Computed values

PBEsol gives RhO2 (space group No. 225) a cell length a of 4.846 Å, a D_calc of 7.873 g/cm^3 and a nearest-neighbor distance averaged over all atoms of 2.098 Å. Experiment gives RhO2 (tetragonal, P42/mnm) a density of 7.2 g/cm³ (298 K).
r2SCAN gives VRh3 (space group Pm-3m) an E_f of -0.42 eV atom⁻¹.
PBEsol predicts that ScCu2GaO4 (space group C2/m) has a Debye temperature from elastic constants of 446.6 K.
r2SCAN gives NbP (space group No. 225) a K0 of 177 GPa. Measurements on NbP (I41md) find a bulk modulus of 207 GPa (synchrotron XRD in a diamond anvil cell).
PBE predicts that MoFe2Al (space group No. 139) ((001) biaxial strain, ε = -4.5%) has a cell length a of 4.005 Å, a c of 6.167 Å, a D_calc of 7.879 g/cm^3, a nearest-neighbor distance averaged over all atoms of 2.527 Å, a minimum first-shell coordination distance d_min of Mo of 2.527 Å and a distance from Mo to its farthest first-shell neighbor of 2.527 Å.
PET-OMat-S (machine-learned potential) gives Sr2PdZnSi6 (space group Cm) (at 10 GPa) a volume of 17.3 Å³ per atom.
SevenNet-0 (machine-learned potential) predicts that Zr6Au2Cu (space group No. 12) has a lowest zone-center optical phonon frequency (negative if imaginary) of 55.15 cm⁻¹.
PBEsol gives Ni2CuSn (space group No. 160) ((0001) biaxial strain, ε = +2%) a cell length a of 4.244 Å, a c of 20.30 Å, a D_calc of 9.429 g/cm^3, a nearest-neighbor distance averaged over all atoms of 2.528 Å, a minimum first-shell coordination distance d_min of Ni of 2.502 Å and a distance from Ni to its farthest first-shell neighbor of 2.973 Å.
TPSS predicts that cubic SrSnO3 has a volume of 13.8 Å³ per atom. In experiments on SrSnO3 (Pnma), the volume is 13.13 Å³/atom (diffraction).
rev-vdW-DF2 gives C (space group No. 166) ((0001) biaxial strain, ε = -1.2%) a lattice strain Δd/d0 of the (0001) planes of -0.309 %.
PBEsol predicts that CeAlGe (space group No. 109) (uniaxially strained by +3% along [100], zero transverse strain) has a nearest-neighbor distance averaged over all atoms of 2.709 Å, a minimum first-shell coordination distance d_min of Al of 2.450 Å and a distance from Al to its farthest first-shell neighbor of 2.468 Å.
HSE06 gives ScCuSTe (space group No. 25) (uniaxially strained by -3% along [001], zero transverse strain) (remark: doubtful: the gap is so narrow that the bands may be crossed or inverted) a calculated energy gap of 0.14 eV.
PBE+D3(BJ) predicts that HfSeTe (space group No. 187) has a volume of 26.4 Å³ per atom.
PBEsol predicts that Na3N (space group No. 194) (remark: doubtful: the cell is unstable against strain in DFT) has a second-order elastic constant C11 of 35.02 GPa, a second-order elastic constant C12 of 42.04 GPa, a second-order elastic constant C13 of 14.66 GPa, a second-order elastic constant C33 of 81.74 GPa and a second-order elastic constant C44 of 12.08 GPa.
SevenNet-0 (machine-learned potential) predicts that hcp Ta has a volume of 18.8 Å³ per atom. As measured, Ta (P-421m) has a volume of 18.44 Å³/atom (295 K, diffraction).
HSE06@PBE gives NaHF2 (space group No. 166) (uniaxially strained by -3.6% along [0001], zero transverse strain) a calculated min. direct gap of 9.125 eV.
r²SCAN+rVV10 predicts that a nanosheet of ZrHf2S6 has a hole effective mass mh* harmonically averaged over directions of 0.265 m₀.
PBEsol predicts that Ba2H3NO6 (space group No. 189) (+3.6% biaxial (0001) strain at constant perpendicular cell length) has a ΔE vs. the undeformed cell of 9.843 meV atom⁻¹ and an average in-plane stress (σxx + σyy)/2 (tensile > 0) of 3.574 GPa.
PBE gives W2MoO9 (space group No. 65) a calculated min. direct gap of 1.015 eV.
HSE06@PBE gives ordered Sn0.5Si0.5O2 (space group No. 47) (5 GPa) a calculated energy gap of 3.57 eV.
PBEsol gives ordered Sn0.25Si0.25Ge0.5 (space group No. 8) an E_f of 0.08 eV atom⁻¹.
PBE gives L11 NiCu an average Fermi velocity of 3.331 10⁵ m/s.
PBEsol gives In3GaAl2Sb6 (space group No. 156) (-1.5% biaxial (11-20) strain at constant perpendicular cell length) a nearest-neighbor distance averaged over all atoms of 2.675 Å, a minimum first-shell coordination distance d_min of Al of 2.626 Å and a distance from Al to its farthest first-shell neighbor of 2.686 Å.
TASK predicts that 3R-GaSe ((0001) biaxial strain, ε = +3%) has a calculated energy gap of 1.28 eV. In the lab, unstrained GaSe (R3m) shows a band gap of 2.0 eV.
PBEsol gives ordered CdS0.75Se0.25 (space group No. 6) a mean distance d_avg of the 4 nearest atoms from the Cd site of 2.552 Å.
PBEsol predicts that MgTe (space group Fm-3m) has an average high-frequency dielectric constant of 8.888.
HSE06 gives Co3InSnS2 (space group No. 166) a calculated min. direct gap of 0.995 eV.
PBEsol gives K4AgAuSbAs (space group No. 8) ((001) biaxial strain, ε = +0.75%) a cell length a of 7.938 Å, a b-axis lattice constant of 10.27 Å, a c of 6.123 Å, a D_calc of 4.379 g/cm^3, a nearest-neighbor distance averaged over all atoms of 2.994 Å and a minimum first-shell coordination distance d_min of Ag of 2.527 Å.
HSEsol gives ordered AlAs0.8Sb0.2 (space group No. 119) ((001) biaxial strain, ε = -1%) a calculated min. direct gap of 1.832 eV.
r2SCAN predicts that WAs (space group No. 109) has a density of electronic states g(E) within roughly 0.2 eV on either side of the Fermi level of 0.599 states/eV per atom and an average Fermi velocity of 4.210 10⁵ m/s.
PBEsol predicts that PdCo2Si6 (space group No. 71) has a density of electronic states g(E) within roughly 0.2 eV on either side of the Fermi level of 0.294 states/eV per atom.
PBE predicts that C15b MgCu4Sn (+1.5% [110] uniaxial strain) has a calculated energy gap of 0.00 eV.